DFT results

chalcopyrite CuGaSe2 | DFT-HSE06 (remark: of the electrons alone, at long wavelengths) | optical index n: 2.76 | birefringence magnitude: 0.0105 [measured: refractive index 2.72 (chalcopyrite), size of the birefringence 0.007 (ne > no)]
corundum-type Ti2O3 in R-3c | r²SCAN+U | theoretical band gap: 0.9 eV [measured: band gap 0.1 eV]
crocoite (PbCrO4) | BEEF-vdW | incompressibility: 26 GPa [measured: bulk modulus 57 GPa (powder, 295 K, X-ray diffraction in a diamond cell)]
BiVO2(SeO3)2 in P21/c | BLYP (remark: it relaxed far from the starting structure) | average volume per atom: 24 Å³/atom [measured: volume 13.71 Å³/atom (293 K, diffraction)]
NbF5 in C2/m | DFT-PBEsol (remark: it relaxed far from the starting structure) | enthalpy of formation: -3.1 eV/atom [measured: formation enthalpy -1814 kJ/mol (MoF5 type)]
InBr3 in C2/m | SCAN | average volume per atom: 32 Å³/atom [measured: volume 30.33 Å³/atom (diffraction)]
Cs2AgBiBr6 double perovskite | PET-OMat, harmonic, on a structure that the potential relaxed and DFT didn't (remark: without LO-TO splitting) | highest optical phonon frequency at Γ: 163 cm^-1 [measured: highest zone-centre phonon 175 cm⁻¹ (single crystal, Raman spectroscopy at 532 nm)]
monazite SmPO4 | DFT (LDA) (remark: of the electrons alone, at long wavelengths) | optical index n: 1.89 | birefringence magnitude: 0.0735
rhombohedral GaF3 | BEEF-vdW | a: 5.090 angstrom | lattice parameter c: 13.367 angstrom [measured: a = 5.012, c = 12.99 Å (293 K, diffraction)]
zircon-type ScPO4 | PBE+D3 | average volume per atom: 11 Å³/atom [measured: volume 10.50 Å³/atom (diffraction)]
LaNi12B6 in Cmc2_1 | RPBE | a: 9.691 angstrom | cell length b: 7.477 angstrom | lattice parameter c: 11.183 angstrom [measured: a = 9.598, b = 7.414, c = 11.075 Å (diffraction, on the paper's own axes)]
Ga2Sn2S5 in Pna2_1, on the r2SCAN structure | HLE17 | theoretical smallest direct gap: 2.48 eV
Al | DFT (LDA) | average volume per atom: 16 Å³/atom [measured: volume 16.60 Å³/atom (diffraction)]
trigonal Se in P3221 | revPBE (remark: it relaxed far from the starting structure) | ε(0): 3 [measured: static permittivity 8.5 (hexagonal, 300 K)]
m-Li2ZrO3 | MACE-MPA-0 (a learned potential that was trained on PBE), at its own relaxed structure and not DFT's | enthalpy of formation: -2.6 eV/atom [measured: formation enthalpy -1760.2 kJ/mol (298.15 K)]
helvite (Be3Mn4Si3O12S) | PBE0 | a: 8.281 angstrom [measured: a = 8.294 Å (helvine)]